Crystal & Symmetry & Case & Method & Remark & Calculated band gap [eV] & experiment \\
\hline
SiO2 & Cc, monoclinic & (010)-oriented surface, 4.4 Å film & HSE06@PBE & - & 7.2 & bulk SiO2 (phase not stated): band gap = 9.0 eV (300 K) \\
InAlP2 & R3m, rhombohedral & (11-20)-oriented surface, 6.0 Å film & LDA & - & 0.5 & Al0.5In0.5P (alloy, F-43m): smallest direct gap = 2.61 eV (film, 6e+17 carriers per cm³, p-type cladding layer in laser structure, photoreflectance) \\
Pb2SnSe3 & P-3m1, trigonal & (11-20)-oriented surface, 8.5 Å film & LDA & - & 0.7 & Pb2SnSe3 (alloy, Fm-3m): band gap = 0.1 eV (film, doped, 2 K, infrared Landau-level magneto-spectroscopy) \\
PdNi3 & - & (110)-oriented film, about 8 Å thick ({111} on the underlying cubic axes), with Pt for the outermost Pd & PBE & - & 0.0 & - \\
HfZrO4 & P21/m & (010) surface, 5.4 Å film & PBEsol & - & 3.1 & - \\
InGaN2 & - & (010)-oriented film, about 12 Å thick (on the ordered crystal's own axes), with Y for the outermost In & LDA & - & 0.7 & - \\
InGaSe2 & R3m & sheet, 1 layer & LDA & - & 1.7 & - \\
AgGaSeS & I212121, orthorhombic & - & revTPSS & - & 0.9 & AgGaSeS (alloy, I-42d): band gap = 2.33 eV (nanostructure, UV-vis absorption edge extrapolation) \\
HgSiN2 & P3m1, trigonal & (11-20)-oriented surface, 9.4 Å film & LDA & doubtful: the cells may differ in a second way, such as a distortion that only some of them made, so their differences needn't come from the stated change & 0.8 & - \\
Co3Si & P63/mmc, hexagonal & (0001)-oriented surface, 5.9 Å film & PBEsol & - & 0.0 & bulk Co3Si (phase not stated): band gap = 0 eV (metallic, no gap) \\
RhPt & P4/mmm, tetragonal & (110)-oriented surface, 11.6 Å film & PBEsol & - & 0.0 & - \\
GaAl2P3 & P3m1 & (11-20) surface, 9.7 Å film & HSE06 & - & 1.7 & - \\